Calculated properties

compound  symmetry  observed  theory  result
cubic HfCo₃  Pm3̄m  -  DFT (r2SCAN)  V/N 13 Å³ per atom
monoclinic CsNi(SeH)Se  P2₁/m  -  DFT (r2SCAN)  V/N 27 Å³ per atom
hexagonal Mn₂SnSb  P6̄m2  -  DFT (r2SCAN)  largest atomic magnetic moment 3.76 Bohr magnetons; μ_0M_s 0.00 T; absolute DOS spin polarization at EF 0.0 %; min(E_non-FM) − EFM -21.6 meV per magnetic atom
orthorhombic HoAu₃  Pmmn  -  DFT (r2SCAN)  calculated density 16.12 g/cc; formation energy ΔEcp relative to the most competing phases -23 meV atom⁻¹; electronic density of states at the Fermi level N(EF) 0.31 per eV per atom
trigonal Cs₄Fe₄O₇Cl₂  P3̄  -  DFT (PBE)  V/N 25 Å³ per atom
Ba2C2O  P-3m1  -  DFT (r2SCAN)  V/N 22 Å³ per atom
monoclinic ScTiFeSi₂  C2/m  -  DFT (r2SCAN)  largest atomic magnetic moment 1.34 Bohr magnetons; μ_0M_s 0.00 T; absolute DOS spin polarization at EF 0.0 %; min(E_non-FM) − EFM -37 meV per magnetic atom
rhombohedral FeNi  R3̄m  FeNi (P4/mmm): volume = 11.49 Å³/atom (diffraction)  DFT (r2SCAN)  V/N 11 Å³ per atom